Task: estimate the RPBE result for Co3Al2Si3O12 [Ia-3d].
Answer: a 11.673 Å
Measurements on it find a = 11.46 Å (diffraction).

Q: What does HSE06+D3 give for B2 ScAg [Pm-3m]?
A: The a is 3.362 Å.
As measured, it has a = 3.412 Å (CsCl type, 298 K).

Task: estimate the DFT-r2SCAN result for CsCl-type TlBr.
Answer: a 3.996 Å
Experimentally, TlBr (Pm-3m) has a = 3.97 Å (CsCl type, 298 K).

Q: What does PBE0 give for hexagonal Fe2BP3O12 [P63/m]?
A: The a is 8.084 Å and the c lattice constant is 7.440 Å.
Measurements on it find a = 8.031, c = 7.409 Å (293 K, diffraction).